Calculated properties

compound & space group & case & theory & remark & result & expt. \\
\hline
triclinic SiAsS & P-1 & - & r²SCAN+rVV10 & - & ΔH_f -0.36 eV per atom & - \\
monoclinic PtGeO3 & Pm & - & DFT (r2SCAN) & - & mean atomic volume 10.4 Å3/atom & - \\
CuGe2Sb2 & P3m1 & - & r²SCAN+rVV10 & - & ΔH_f 0.25 eV per atom & - \\
triclinic Mn2Si4O11 & P-1 & - & r²SCAN+U+rVV10 & - & mean atomic volume 13.6 Å3/atom & - \\
monoclinic InCu5Te4 & Cm & - & r²SCAN+rVV10 & - & ΔH_f -0.13 eV per atom & - \\
monoclinic WRuCu2O6 & P2/c & - & DFT (r2SCAN) & the magnetic order is undecided & net magnetic moment μ 0.20 μ_B/atom & - \\
trigonal Al6GaIn5O18 & P-31m & - & hybrid DFT (HSE06) & - & mean atomic volume 10.6 Å3/atom & - \\
cubic PBr5 (phosphorus(V) bromide) & F-43m & - & diffusion Monte Carlo on cohesion (with LDA's fixed nodes) & - & DMC cohesive energy 1.94 eV per atom & - \\
Hf3Fe3Ga2Ge & P-62m & - & DFT (r2SCAN) & - & bulk modulus B 134 GPa & - \\
triclinic In3C2F & P1 & - & DFT (r2SCAN) & - & ΔH_f -0.58 eV per atom & - \\
trigonal SiSeF8 & P3 & - & r²SCAN+rVV10 & - & mean atomic volume 14.5 Å3/atom & - \\
trigonal CoSb2Te5 & P3 & - & r²SCAN+rVV10 & - & net magnetic moment μ 0.00 μ_B/atom & - \\
monoclinic InPtFeO5 & P2/m & - & r²SCAN+U & - & mean atomic volume 12.5 Å3/atom & - \\
trigonal Cs3C2N2Cl & P-3m1 & - & DFT (r2SCAN) & - & theoretical density 3.58 g cm⁻³; E_compound − E_competing phases 73 meV per atom; cohesive energy 4.36 eV per atom & - \\
orthorhombic Se2Br & Pnma & - & r²SCAN+rVV10 & - & mean atomic volume 26.9 Å3/atom & - \\
tetragonal CrMo2B2 & P4/mbm & double counting: fixed, bands: r2scan, kelvin: 600 & r²SCAN+DMFT at 600 K with a fixed double counting & - & smaller of the magnetic-ion shares of the valence and conduction band edge states in DMFT, taken as 0 when no gap exists or a wide band sets it 0.00 % & - \\
monoclinic Hf2NaBO6 & P21/c & - & DFT (r2SCAN) & - & theoretical density 6.99 g cm⁻³; cohesive energy 6.92 eV per atom & - \\
CuTi3O6 & Pmma & no spin & r²SCAN+U & - & ΔH_f -2.93 eV per atom & - \\
monoclinic Ir3MnBa3O14 & Cm & - & DFT (r2SCAN) & - & ΔH_f -1.43 eV per atom & - \\
orthorhombic Sr4O3 & Pmmm & - & DFT (r2SCAN) & - & ΔH_f -2.51 eV per atom & - \\
tetragonal AlCuSi2N4 & I-4 & - & DFT (r2SCAN) & - & mean atomic volume 9.8 Å3/atom & - \\
cubic Al2Cr3C & P4132 & - & DFT (r2SCAN) & - & net magnetic moment μ 0.35 μ_B/atom & - \\
monoclinic RuMnBaH6 & Cc & - & DFT (r2SCAN) & not an altermagnet & current spin polarization along the optimal direction 0.00 %; maximum altermagnetic splitting ΔE_max 0.00 eV; average altermagnetic spin splitting 0.000 eV & - \\
tetragonal InGe2As(114) slab & I-42d & - & DFT (r2SCAN) & - & surface energy γ 0.65 J m-2 & - \\
orthorhombic Mn3SiO8 & Immm & - & r²SCAN+U & - & rigidity modulus 146 GPa; Young's modulus E 369 GPa & - \\
cubic CoTe2 (cobalt ditelluride) & Pa-3 & j: 0.44, double counting: fixed, bands: r2scan, kelvin: 600 & r²SCAN+DMFT at 600 K with J = 0.44 eV and a fixed double counting, paramagnetic & - & gap in the paramagnetic DMFT spectral function 0.0 eV; max. long-lived local moment m_z (DMFT, PM phase) 0.34 μ_B; largest DMFT instantaneous local moment m_inst along the spin quantisation axis 1.30 μ_B & CoTe2 (Pnnm): band gap 0 eV (a metal, no gap) \\
triclinic Cu4BaN2 & P-1 & - & DFT (r2SCAN) & - & mean atomic volume 14.8 Å3/atom & - \\
tetragonal InCo2Zr2(100) slab & P4/mbm & - & DFT (r2SCAN) & - & surface energy γ 1.94 J m-2 & - \\
triclinic Ga7Fe21O40 & P1 & - & DFT (r2SCAN) & - & largest atom-resolved magnetic moment 3.85 μ_B; saturation magnetization 0.98 T; spin polarization ratio at the Fermi energy (absolute value) 100 %; energy of the lowest non-ferromagnetic order relative to the ferromagnetic state -182 meV per magnetic atom & - \\
orthorhombic Al2ScLuO6 & Pmc21 & - & AFQMC on the volume (with the RPA's size correction) & - & V_0 (AFQMC) 9.69 Å3/atom; ΔV/V (AFQMC − DFT) 0.8 %; AFQMC bulk modulus 218 GPa & - \\
BaV3NS4 & P1 & - & DFT (r2SCAN) & - & largest atom-resolved magnetic moment 1.64 μ_B; saturation magnetization 0.00 T; spin polarization ratio at the Fermi energy (absolute value) 0.00 % & - \\
Ba2MnO4 & I4/mmm & - & r²SCAN+U & - & bulk modulus B 109 GPa & - \\